DFT results

FeB-type PtNd was studied in r2SCAN, where its volume equals 24.1 Å³/atom. In the lab, PtNd (Cmcm) shows a volume of 23.51 Å³/atom (diffraction).